First-principles data

1T-TiTe2 [P-3m1] by r²SCAN+D3(BJ) → average volume per atom 27 A^3/atom; vs measured: volume = 26.76 Å³/atom (diffraction)
Nb2V3Al [R-3m] by HSE12s → average volume per atom 15 A^3/atom
trigonal Mg3 S1 Te2 [P-3m1], -1% equibiaxial strain in (10-10) by r²SCAN → average volume per atom 23 A^3/atom
monoclinic ordered Sr0.2Ca0.8O [C2/m], +0.8% equibiaxial strain in (001) by GGA-PBEsol → average volume per atom 14 A^3/atom
orthorhombic Ge1 O8 Si1 Sr4 [F222] by HSE → average volume per atom 16 A^3/atom
hexagonal Al3 Co1 Ge1 Sc3 Si1 [P-6] by WC → average volume per atom 16 A^3/atom
3C-SiC by MEAM (force field) → average volume per atom 10 A^3/atom; vs measured: volume = 10.35 Å³/atom (diffraction)
hexagonal Cs1 Li1 Te1 [P-6m2] by GGA-PBEsol → average volume per atom 36 A^3/atom
TaNb2Sb3 [Imm2] by SG4 → average volume per atom 21 A^3/atom
orthorhombic Ba1 O2 Zn1 [Cmcm], -1% equibiaxial strain in (010) by HSE → average volume per atom 15 A^3/atom; vs measured: unstrained Ba1 O2 Zn1 (P3121): volume = 17.00 Å³/atom (diffraction)
triclinic Ag2 Ba1 S3 Se1 Si1 [P1] by GGA-PBEsol → average volume per atom 23 A^3/atom
tetragonal Ru3 W1 [P4/mmm] by PET-MAD-S 1.6 (machine-learned potential) → average volume per atom 14 A^3/atom
tetragonal Li1 Na1 O4 Si1 Sr1 [I-4], -1% equibiaxial strain in (001) by r²SCAN → average volume per atom 12 A^3/atom
tetragonal Sb1 Sn1 Zn4 [P4/mmm] by HISS+SOC → average volume per atom 22 A^3/atom
tetragonal Mo1 Sb1 Si1 [I4mm] by PET-OMAD-S (machine-learned potential) → average volume per atom 16 A^3/atom
rhombohedral La2 Pt1 S1 [R-3m] by rev-vdW-DF2 → average volume per atom 27 A^3/atom
orthorhombic Cu2 Ta1 [Immm] by r²SCAN+SOC → average volume per atom 14 A^3/atom
monoclinic Cu2 Hg1 S2 Se1 Si1 Te1 [Cm], [100] axis strained uniaxially by -1.5% by r²SCAN → average volume per atom 22 A^3/atom
orthorhombic Al1 O4 W1 [Cmmm], [001] axis strained uniaxially by -4.5% by HISS → average volume per atom 10 A^3/atom; vs measured: unstrained Al1 O4 W1 (C2/m): volume = 9.78 Å³/atom (diffraction)
orthorhombic Ir1 Ni1 W2 [Pmmm] by MACE-MPA-0 (machine-learned potential) → average volume per atom 14 A^3/atom
tetragonal Co1 K1 O2 [P4/nmm] by r²SCAN-L (remark: not the ground state) → average volume per atom 14 A^3/atom; vs measured: volume = 14.36 Å³/atom (diffraction)
monoclinic Ag1 Ge2 H6 Na1 [Pm] by PET-OMat-S (machine-learned potential) → average volume per atom 15 A^3/atom
TaNbSi3C5 [P3m1], at 6 GPa by r²SCAN+SOC → average volume per atom 12 A^3/atom
monoclinic ordered AgBr0.5I1.5 [Pm] by HSE06+D3(BJ) (remark: doubtful: it relaxed to a cell whose proportions differ from the given one's by over 8%) → average volume per atom 30 A^3/atom
SrHg2Ge2 [I4/mmm] by rev-vdW-DF2 → average volume per atom 26 A^3/atom
PtNbSe4 [P2/m] by r²SCAN+D3(BJ) → average volume per atom 22 A^3/atom
tetragonal Cu1 Nb1 Rh1 [I4mm] by OFR2 → average volume per atom 14 A^3/atom
bcc Ba, -1.5% equibiaxial strain in (001) by LDA → average volume per atom 54 A^3/atom; vs measured: unstrained Ba (Im-3m): volume = 62.50 Å³/atom (5 K, diffraction)
Ba4Mg2CuAuSn4 [Imm2] by HSE → average volume per atom 33 A^3/atom
tetragonal Al1 As4 B1 Ga1 In1 [I-4] by PET-MAD-S 1.6 (machine-learned potential) → average volume per atom 21 A^3/atom
Mg3ZnO4 [P4/nmm], -0.75% biaxial strain in the (001) plane by rigid-ion Morse (force field) → average volume per atom 9 A^3/atom
Ta2Ru [I4/mmm] by BEEF-vdW → average volume per atom 17 A^3/atom